According to r2SCAN meta-GGA, cubic Cs2NaInF6 (Fm-3m) has a mean atomic volume of 18 Å³/atom. Experimentally, it has a volume of 17.65 Å³/atom (diffraction).
According to r2SCAN meta-GGA, CsCd4As3 (P4/mmm) has a lattice contribution to the thermal conductivity along a at room temperature (Boltzmann transport, r2SCAN functional) of 1.21 W m-1 K-1, a phonon thermal conductivity along b at room temperature from r²SCAN Boltzmann transport calculations of 1.21 W m-1 K-1, a phonon thermal conductivity along the c axis at room temperature from r2SCAN Boltzmann transport calculations of 0.41 W m-1 K-1, a phonon mean free path at 50% cumulative lattice thermal conductivity at room temperature (BTE, r2SCAN) of 10.6 nm, an isotope-pure κph at room temperature, averaged over directions (BTE, r2SCAN) of 0.94 W m-1 K-1 and a 4ph scattering rate Γ_4ph normalised by the total rate for heat-carrying modes at room temperature (BTE with r2SCAN force constants) of 19.3 %.
At the r2SCAN meta-GGA level, La3SnTe2 (C2/c) shows a polarization contrast in reflectance at 633 nm of 4 points, an imaginary part of the interband dielectric function averaged over 800–2500 nm of 4.8, an average C_abs/V of a small sphere in water (λ = 700–1350 nm) of 6.8 μm² per μm³ and an average C_abs/V of a small sphere in water (λ = 400–700 nm) of 16.2 μm² per μm³.
According to r2SCAN meta-GGA, the (10-10) facet of trigonal La3Zn3Ge2SbO14 (P3) has a surface energy of 0.9 J m-2.
At the r2SCAN meta-GGA level, B20 rhodium silicide shows a bulk modulus B of 246 GPa.
At the TASK level, tetragonal Li2SrSiSe4 (I-42m) shows a calculated Eg of 3.3 eV.
At the r2SCAN meta-GGA level, the (111) facet of cubic Y12Ni6Cd (Im-3) shows a workfunction of 3.3 eV.
According to AMSET without the carriers' screening of phonons (r2SCAN's bands fitted to HSE06's, with spin-orbit coupling), tetragonal Cd4ZnSe5 (I-4) (temperature: 900, bands: hse06, carriers: electrons, doping: 19) has a μe (AMSET, 900 K) of 95 cm2/V·s, an AMSET electron mobility along the second-best axis at 900 K of 95 cm2/V·s, a relative contribution of polar optical phonons to electron scattering in the pure crystal at 900 K of 96 %, a polar optical phonon scattering rate of electrons in the pure crystal at 900 K of 126.0 per ps, a μe (n = 10¹⁹ cm⁻³, 900 K, AMSET) of 79 cm2/V·s and an AMSET n-type conductivity at 900 K for n = 10¹⁹ cm⁻³ of 127 S/cm.
At the r2SCAN meta-GGA level, orthorhombic Sc4SnS2 (Pnma) (no spin) shows a mean atomic volume of 20 Å³/atom.
According to AMSET without the carriers' screening of phonons (r2SCAN's bands fitted to HSE06's, with spin-orbit coupling), tetragonal MgCdSn2P4 (I-4) has a hole mobility at 600 K (AMSET) of 40 cm2/V·s, an AMSET power factor S²σ at optimal hole doping at 600 K of 34.8 μW/(cm K²), an AMSET thermopower at 600 K for 10¹⁹ cm⁻³ hole doping of 441 μV K⁻¹, a peak p-type ZT at 600 K with an assumed lattice thermal conductivity of 1.03, a hole drift mobility along the second-best axis at T = 600 K from AMSET of 39 cm2/V·s and a polar optical phonon scattering rate of holes in the pure crystal at 600 K of 63.3 per ps.
At the DFT (PBEsol) level, Ba2TmCu3O7 (Pmmm) (wavelength: 555, thickness: 200) shows a smallest eigenvalue of the plasma frequency tensor of 0.77 eV, a ratio of the second-largest to the largest principal plasma energy of 0.75, an optical reflectivity at a wavelength of 555 nm of 22 %, a −Re(ε)/Im(ε) at a wavelength of 555 nm of 0.00, a lightness in CIE L*a*b* colour space of 54 and a redness (a*) of 4.
At the r2SCAN+rVV10 level, tetragonal LaSnO (P4/nmm) shows a formation energy from the elements of -2.4 eV per atom.